Computed values

compound	space group	case	observed	theory	remark	volume [Å^3/atom]
CrZrCN	R3m	-	-	DFT (PBE)	not the ground state	10.8
calcium tin titanium oxide (CaSnTi2O6)	Amm2	-	-	MACE-MPA-0 (machine-learned potential)	-	13.5
strontium calcium ruthenium oxide (SrCaRu2O6)	Imm2	-	-	DFT (PBEsol)	-	11.6
manganese sulfide (MnS)	R-3m	-0.8% strain applied along the [0001] axis	unstrained MnS (F-43m): volume = 21.95 Å³/atom (diffraction)	DFT (PBE)	-	16.8
CuIn4	I4/mmm	-	-	PET-OMat-S (machine-learned potential)	doubtful: it relaxed to a cell whose proportions differ from the given one's by over 8%	23.5
ZrSi3C2Ge2	R3m	under an applied pressure of 2.5 GPa	-	DFT (PBEsol)	-	14.6
tetrataenite (NiFe)	-	+2.4% biaxial strain parallel to (001)	unstrained NiFe (P4/mmm): volume = 11.49 Å³/atom (diffraction)	MACE-MPA-0 (machine-learned potential)	-	11.7
CsCl-type LiAu	Pm-3m	-	-	SevenNet-0 (machine-learned potential)	-	15.4
lead zinc sulfide (PbZn3S4)	P3m1	-	-	r2SCAN meta-GGA	-	22.6
Mg3Ag4In intermetallic	R-3m	-0.5% biaxial strain parallel to (0001)	-	SevenNet-l3i5 (machine-learned potential)	-	19.0
MgZn intermetallic	P-6m2	-	-	PET-MAD-S 1.6 (machine-learned potential)	-	18.0
wurtzite InP	P63mc	-	InP (F-43m): volume = 25.03 Å³/atom (diffraction)	r2SCAN meta-GGA	-	25.7